strontium orthostannate (Sr2SnO4) (space group Cmce, no. 64), Pb dopant on a Sr site, 1 in 8 | r²SCAN | calculated largest energy gap near the Fermi level 3.446 eV | calculated energy of the lowest unoccupied state relative to the highest occupied state 3.446 eV [measured: undoped Sr2SnO4 (Cmce): optical gap = 4.6 eV (roughly, at an unstated temperature, by optical absorption)]
BaSn3S4 (space group Pm), In substituting for Sn (site 3 of 3), 1 in 12 | SOGGA | calculated largest energy gap near the Fermi level 0.534 eV | calculated energy of the lowest unoccupied state relative to the highest occupied state 0.000 eV
ZnLa2O4 (space group P-1, no. 2), S dopant on an O site (site 4 of 4), 1 in 16 | RS-DDH | calculated largest energy gap near the Fermi level 5.098 eV | calculated energy of the lowest unoccupied state relative to the highest occupied state 5.098 eV
Ag3PtF7 (space group Cm) | DD-r²SCANH | calculated largest energy gap near the Fermi level 4.137 eV | calculated energy of the lowest unoccupied state relative to the highest occupied state 4.137 eV
ZrHf3S2Se6, neutral vacancy on the Hf sublattice (site 3 of 3) in a sheet, 36-atom cell | HSEsol | calculated largest energy gap near the Fermi level 1.749 eV | calculated energy of the lowest unoccupied state relative to the highest occupied state 1.749 eV
juangodoyite CuNa2C2O6, Mn dopant on a Na site, 1 in 8 | GGA-PBEsol | calculated largest energy gap near the Fermi level 1.896 eV | calculated energy of the lowest unoccupied state relative to the highest occupied state 0.000 eV
Ga2SeS (space group R-3m, no. 166) | HSE06+D3(BJ) | calculated largest energy gap near the Fermi level 1.934 eV | calculated energy of the lowest unoccupied state relative to the highest occupied state 1.934 eV
Pb3Mg2S5 (space group C2/m, no. 12), neutral vacancy on the Pb sublattice (site 2 of 2), 40-atom cell | PBEsol+D3(BJ) | calculated largest energy gap near the Fermi level 0.418 eV | calculated energy of the lowest unoccupied state relative to the highest occupied state 0.000 eV
hilgardite-1A (Ca2H2B5O10Cl) (space group P1, no. 1) | PBEsol+D3(BJ) | calculated largest energy gap near the Fermi level 5.109 eV | calculated energy of the lowest unoccupied state relative to the highest occupied state 5.109 eV
fergusonite YNbO4 (space group C2/c), H substituting for O (4-fold site), 1 in 16 | HSE06 | calculated largest energy gap near the Fermi level 3.248 eV | calculated energy of the lowest unoccupied state relative to the highest occupied state 1.695 eV | total spin moment per cell 1 μ_B | maximum spin magnetic moment on a single atom 0.680 μ_B [measured: undoped YNbO4 (C2/c): optical gap = 4.3 eV (luminescence excitation spectrum)]
indium tantalate (InTaO4) (space group C2/m, no. 12), W dopant on a Ta site, 1 in 6 | HSE06 | calculated largest energy gap near the Fermi level 3.074 eV | calculated energy of the lowest unoccupied state relative to the highest occupied state 1.930 eV | total spin moment per cell 1 μ_B
magnesium orthogermanate (Mg2GeO4) (space group Fddd, no. 70), neutral vacancy on the Ge sublattice, 28-atom cell | HSE06 | calculated largest energy gap near the Fermi level 1.534 eV | calculated energy of the lowest unoccupied state relative to the highest occupied state 0.401 eV | total spin moment per cell 4 μ_B | maximum spin magnetic moment on a single atom 0.932 μ_B [measured: Mg2GeO4 (spinel, Fd-3m): optical gap = 5.1 eV (film, spectroscopic ellipsometry)]
K2MoO3S (space group P-1), Se substituting for S, 1 in 4 | r²SCAN+D3(BJ) | calculated largest energy gap near the Fermi level 3.193 eV | calculated energy of the lowest unoccupied state relative to the highest occupied state 3.193 eV
YRb2CsI6 (space group R3, no. 146), neutral vacancy on the Rb sublattice (site 1 of 2), 30-atom cell | HISS | calculated largest energy gap near the Fermi level 4.578 eV | calculated energy of the lowest unoccupied state relative to the highest occupied state 0.000 eV | total spin moment per cell 1 μ_B | maximum spin magnetic moment on a single atom 0.125 μ_B
2H-barium nickelate (space group P6_3/mmc, no. 194), Ca dopant on a Ba site, 1 in 6 | BEEF-vdW | calculated largest energy gap near the Fermi level 1.313 eV | calculated energy of the lowest unoccupied state relative to the highest occupied state 1.313 eV
Pb8Se5Te3 (space group C2/m, no. 12) | HSE06 | calculated largest energy gap near the Fermi level 0.929 eV | calculated energy of the lowest unoccupied state relative to the highest occupied state 0.929 eV
tantalum pentoxide (Ta2O5) (space group Cmmm, no. 65), Se dopant on an O site (site 3 of 3), 5% Se | HSE06 | calculated largest energy gap near the Fermi level 2.611 eV | calculated energy of the lowest unoccupied state relative to the highest occupied state 2.611 eV [measured: undoped Ta2O5 (phase not stated): band gap = 3.9 eV]
chalcopyrite CuGaTe2 (space group I-42d), Sb substituting for Ga, 1 in 10 | r²SCAN+rVV10 | calculated largest energy gap near the Fermi level 0.758 eV | calculated energy of the lowest unoccupied state relative to the highest occupied state 0.758 eV [measured: undoped CuGaTe2 (chalcopyrite, I-42d): band gap = 1.2 eV (300 K)]
B3 aluminum arsenide, Cl dopant on an As site, 1 in 27 | HSE06 | calculated largest energy gap near the Fermi level 1.881 eV [measured: undoped AlAs (F-43m): band gap = 2.16 eV]
Ga4ZnMgO8 (space group R3m, no. 160) | TM | calculated largest energy gap near the Fermi level 2.261 eV | calculated energy of the lowest unoccupied state relative to the highest occupied state 2.261 eV [measured: Zn0.5Mg0.5Ga2O4 (alloy, spinel, Fd-3m): optical gap = 4.75 eV (single crystal, optical absorption)]
Pb8S3SeTe4 (space group R-3m, no. 166) | GGA-PBEsol | calculated largest energy gap near the Fermi level 0.403 eV | calculated energy of the lowest unoccupied state relative to the highest occupied state 0.403 eV
Cd2MgSeTe2 (space group Cm, no. 8), neutral Mg antisite on the Cd site (site 3 of 4), 36-atom cell | GGA-PBEsol | calculated largest energy gap near the Fermi level 1.055 eV | calculated energy of the lowest unoccupied state relative to the highest occupied state 1.055 eV
Ga6InAs7 (space group Cm, no. 8) | HSE06 | calculated largest energy gap near the Fermi level 0.886 eV | calculated energy of the lowest unoccupied state relative to the highest occupied state 0.886 eV
ZnGeO3 (space group Pnma), Si substituting for Ge, 1 in 8 | HSE06 | calculated largest energy gap near the Fermi level 4.124 eV | calculated energy of the lowest unoccupied state relative to the highest occupied state 4.124 eV
thallium tetracyanoborate (TlBC4N4) (space group C2/c, no. 15), P dopant on a C site, 1 in 16 | HSE06 | calculated largest energy gap near the Fermi level 2.346 eV | calculated energy of the lowest unoccupied state relative to the highest occupied state 2.346 eV | total spin moment per cell 1 μ_B | maximum spin magnetic moment on a single atom 0.420 μ_B
YLa3O6 (space group R-3, no. 148), P dopant on an O site (site 1 of 2), 1 in 24 | DD-r²SCANH (remark: doubtful) | calculated largest energy gap near the Fermi level 2.659 eV
AlCd2AgS4 (space group I-42m, no. 121), Hg dopant on an Al site, 1 in 4 | HSE06 | calculated largest energy gap near the Fermi level 1.771 eV | calculated energy of the lowest unoccupied state relative to the highest occupied state 0.000 eV | maximum spin magnetic moment on a single atom 0.122 μ_B
AlY3O6 (space group R-3, no. 148), neutral vacancy on the O sublattice (next to 1 Al), 40-atom cell | HISS | calculated largest energy gap near the Fermi level 3.989 eV | calculated energy of the lowest unoccupied state relative to the highest occupied state 2.704 eV
tetragonal scheelite bismuth vanadate, W dopant on a vanadium site, 1 in 4 | optB88-vdW | calculated largest energy gap near the Fermi level 2.131 eV | calculated energy of the lowest unoccupied state relative to the highest occupied state 0.000 eV
Sr2AlNbO6 (space group I4/m) | r²SCAN (remark: doubtful) | calculated largest energy gap near the Fermi level 3.461 eV | calculated energy of the lowest unoccupied state relative to the highest occupied state 3.461 eV
Mg2Pb2Se3Te (space group P1), neutral Mg-on-Pb antisite (next to 5 Se and 1 Te), 32-atom cell | HSE06 | calculated largest energy gap near the Fermi level 1.813 eV | calculated energy of the lowest unoccupied state relative to the highest occupied state 1.813 eV
BiMoF6 (space group R-3, no. 148), neutral Mo antisite on the Bi site, 32-atom cell | RS-DDH | calculated largest energy gap near the Fermi level 4.586 eV | calculated energy of the lowest unoccupied state relative to the highest occupied state 4.586 eV | total spin moment per cell 15 μ_B | maximum spin magnetic moment on a single atom 2.081 μ_B